Formula  Symmetry  System  Theory  Remark  Result  lab value
ordered In0.75Ga0.25As0.75Sb0.25  Pm  -1.5% uniaxial deformation along [001]  SCAN  -  calculated band gap Eg 0.0 eV  -
A-lanthanum sesquioxide  -  +1.5% uniaxial deformation along [11-20]  MS1  -  elastic strain energy 0.685 meV atom⁻¹; stress along the uniaxial loading direction (positive for tension) 0.944 GPa  -
Cs4AgAuPAs  Cm  -  optB88-vdW  -  calculated band gap Eg 0.9 eV  -
Y4NS3  I4/mmm  -  BEEF-vdW  -  E_form -1.9 eV atom⁻¹  -
ordered Sn0.125Ge0.25Si0.625  P-42m  -1% uniaxial deformation along [001]  r2SCAN0  -  calculated band gap Eg 1.3 eV  -
Co3Cu2Ge  Cmmm  -  MACE-MPA-0 (machine-learned potential)  -  bulk modulus K 175 GPa  -
BaCa4Cd  P4/mmm  +3% isotropic strain within the (001) plane  MS-B86bl  doubtful  elastic strain energy 6.427 meV atom⁻¹  -
PtPdIn  C2/m  shear strain of +5.4% between the [010] and [001] directions  r2SCAN  -  calculated band gap Eg 0.0 eV  -
Ru3Al  Fm-3m  using the Fe3Al cell parameters  AM05  -  calculated band gap Eg 0.0 eV  -
Ba2BiTaO6  C2/m  +3% biaxial strain parallel to (100), zero out-of-plane strain  r2SCAN  without LO-TO splitting  highest optical phonon frequency at Γ 727 cm⁻¹  -
ordered Ga0.5Al0.5As0.5P0.25Sb0.25  P2  -  HSE06  -  calculated band gap Eg 1.1 eV  -
Sc3SnO  Pm-3m  on the lattice of La3SnO  SCAN  -  DOS within ~0.2 eV of EF 1.616 states/eV per atom  -
V2Al3  C2/m  +1% uniaxial deformation along [001]  r2SCAN  -  lowest zone-center optical phonon frequency (negative if imaginary) 197.8 cm⁻¹  -
CuGeNO  Pmc2_1  -  PBEsol  -  CBM effective mass 0.54 mₑ  -
NaLi2Bi  R3m  -  r2SCAN  doubtful  hole effective mass (harmonic mean over directions) 0.202 mₑ  -
Ti2GeO6  P-31m  -  TASK  -  CBM effective mass 0.87 mₑ  -
Mg4TiAg  P4/mmm  -  TM  -  mean atomic volume 19 Å3/atom  -
Tl2HgSiSe4  I-42m  under an applied pressure of 2 GPa  HISS+SOC  -  calculated smallest direct gap 1.175 eV  -
MnTiNbAu  P4mm  -  PBEsol  -  E_form -0.2 eV atom⁻¹  -
AuBiOTe  Cmme  at 1.5 GPa  LDA  -  DOS within ~0.2 eV of EF 0.030 states/eV per atom  -
GaAlBAs3  Imm2  -  r2SCAN  doubtful  CBM effective mass 0.18 mₑ  -
ordered CdS0.25Se0.25Te0.5  Amm2  -  LDA  -  hole effective mass (harmonic mean over directions) 0.118 mₑ; highest phonon frequency at q = 0 for the cell used in the calculation 257.1 cm⁻¹  -
Ca2ThS4  Cmmm  -3% uniaxial deformation along [001]  PET-MAD-S 1.6 (machine-learned potential)  -  elastic strain energy 8.168 meV atom⁻¹; stress along the uniaxial loading direction (positive for tension) -3.242 GPa  -
Ag2HgGaF6  C2/m  -  MGGAC  -  calculated band gap Eg 0.0 eV  -
SrCuIn2Ge  I4mm  -  PET-MAD-S 1.6 (machine-learned potential)  -  mean atomic volume 23 Å3/atom  -
CsCl-type LiPd  Pm-3m  +2% biaxial strain in the (111) plane  r2SCAN  -  DOS within ~0.2 eV of EF 0.294 states/eV per atom; mean magnitude of the group velocity on the Fermi surface 8.548 10⁵ m/s; elastic strain energy 4.813 meV atom⁻¹; mean in-plane normal stress in the tension-positive convention 2.964 GPa  -
CsLaSe2  P-3m1  -  LDA  -  E_form -1.8 eV atom⁻¹  -
MnRuNiGa  I-4m2  -  optB88-vdW  -  net magnetic moment μ 1.0 μ_B/atom  -
CuPSe  Pmn2_1  -  HSE06  -  mean atomic volume 18 Å3/atom  -
Ti2Nb2Ru  R-3m  -  SCAN  doubtful: it includes the strain energy of another functional's geometry  E_form -0.3 eV atom⁻¹  -
NaRhO2  R3m  -  PET-OMat-S (machine-learned potential)  -  mean atomic volume 11 Å3/atom  NaRhO2 (R-3m): volume = 10.75 Å³/atom (diffraction)
Mg2Cd4S3Se3  P3m1  +1% biaxial strain in the (0001) plane  r2SCAN  -  out-of-plane strain normal to (0001) -0.921 %  -